| formula | symmetry | system | measured | theory | volume [Å³ per atom] |
|---|---|---|---|---|---|
| In2ScYN4 | No. 123 | - | - | vdW-DF3-opt1 | 12.8 |
| RuMoHf2 | No. 123 | - | - | SevenNet-l3i5 (machine-learned potential) | 17.7 |
| CdZn3Se4 | P-4m2 | - | - | DFT-LDA | 22.9 |
| Zr3S2Se4 | No. 164 | - | - | r2SCAN+rVV10 | 24.7 |
| AgAlY2 | No. 225 | - | - | r²SCAN | 24.1 |
| In2Ir2B | No. 71 | at a pressure of 1.5 GPa | - | GGA-PBEsol | 15.5 |
| phi-In2Ag | No. 140 | - | volume 22.17 Å³/atom (diffraction) | GGA-PBEsol | 21.8 |
| Ru2CaBa3O9 | No. 164 | - | Ru2CaBa3O9 (P63/mmc): volume 14.60 Å³/atom (diffraction) | MACE-MPA-0 (machine-learned potential) | 14.5 |
| PTaO4 | No. 8 | - | - | HSE | 13.5 |
| SnAuSb | No. 156 | at a pressure of 6 GPa | - | r2SCAN+SOC | 23.0 |
| Ge6SiC | No. 156 | ε_biax = -0.75% in the (0001) plane | - | GGA-PBEsol | 19.4 |
| NbSr2O4 | No. 139 | - | - | HSE | 14.5 |
| ClF | No. 14 | at a pressure of 3 GPa | - | DFT-LDA | 14.4 |
| PbGe5 | P-4m2 | - | - | SOGGA | 25.3 |
| γ-AlTi | No. 123 | - | - | mBEEF | 15.9 |
| Cu2NiSc3 | No. 123 | - | - | GGA-PBEsol | 16.1 |
| CuAg | P4/nmm | - | - | PET-MAD-S 1.6 (machine-learned potential) | 14.4 |
| Al3Ga3As2Sb4 | No. 156 | - | - | DFT-LDA | 26.4 |
| SiBr3 | No. 148 | at a pressure of 3 GPa | SiBr3 (C2/m) at ambient pressure: volume 33.76 Å³/atom (173 K, diffraction) | HSE06+D3 | 28.5 |
| chalcopyrite AlAgS2 | No. 122 | - | volume 20.80 Å³/atom (diffraction) | MS2 | 21.0 |
| Y2SSe2 | No. 12 | - | - | GGA-PBEsol | 26.7 |
| ZnMgGeO4 | No. 36 | - | - | MACE-MPA-0+D3(BJ) (machine-learned potential) | 9.7 |
| Y6Ge3SeS2 | No. 12 | - | - | HISS | 24.1 |
| AlSb | - | ε_biax = +1.6% in the (110) plane | unstrained AlSb (F-43m): volume 28.86 Å³/atom (diffraction) | r²SCAN | 30.2 |